How well do first-principles methods describe Hf5Rh2In4 (Pbam)?

Volume
- calculated, r2SCAN: 20.06 Å³/atom
- expt.: 19.88 Å³/atom (diffraction)